{"formula": "Zr₃Ni₃Sb₄", "sg": "#220", "xc": "r2SCAN", "V/N [A^3/atom]": 18.8, "measured": "volume = 18.60 Å³/atom (295 K, diffraction)"}
{"formula": "Zr3Al", "sg": "Pm-3n", "xc": "r2SCAN", "V/N [A^3/atom]": 21.3, "measured": "Zr3Al (Pm-3m): volume = 21.18 Å³/atom (diffraction)"}
{"formula": "InPb₂Bi", "sg": "#187", "xc": "r²SCAN+rVV10", "V/N [A^3/atom]": 29.4}
{"formula": "NiSnO₃(0001) slab", "sg": "#148", "xc": "r²SCAN+U", "E_vac − E_VBM [eV]": 5.98}
{"formula": "BeSiB2P4", "sg": "I-4", "xc": "r2SCAN", "formation enthalpy [eV per atom]": -0.38}
{"formula": "KNaBaGa₂O₂N₂", "sg": "#10", "xc": "r2SCAN", "V/N [A^3/atom]": 15.0}
{"formula": "RhB(21-31) slab", "sg": "#187", "xc": "r2SCAN", "surface energy [J/m2]": 1.84}
{"formula": "antifluorite Li2S", "sg": "Fm-3m", "xc": "r2SCAN", "electron effective mass for density of states calculations [m_0]": 0.86, "m*_DOS,h [m_0]": 3.82, "smallest splitting between the lowest and next conduction bands near the conduction band minimum [eV]": 3.72, "effective electron mass m_n* in the direction of lowest mass [m_0]": 0.40, "m*_e along the heaviest axis [m_0]": 0.40, "energy separation between the CBM and the opposite-spin conduction band edge [eV]": 0.00}
{"formula": "LiRh₂As", "sg": "#225", "xc": "r2SCAN", "ρ(300 K) for 8 nm × 8 nm wire from r2SCAN [μΩ·cm]": 54.3}
{"formula": "Ba₂SnSbO₆", "sg": "#225", "xc": "r²SCAN+rVV10", "shear modulus [GPa]": 90, "elastic modulus (E) [GPa]": 226}
{"formula": "Ti₄NbN₄", "sg": "#8", "xc": "r2SCAN", "formation enthalpy [eV per atom]": -1.68}
{"formula": "TaMn₂", "sg": "#194", "xc": "r2SCAN", "largest local moment [μ_B]": 2.76, "saturation magnetic polarisation J_s [T]": 0.00, "spin polarization ratio at the Fermi energy (absolute value) [%]": 0.00, "FM stabilisation energy against the most favourable competing order [meV per magnetic atom]": -90}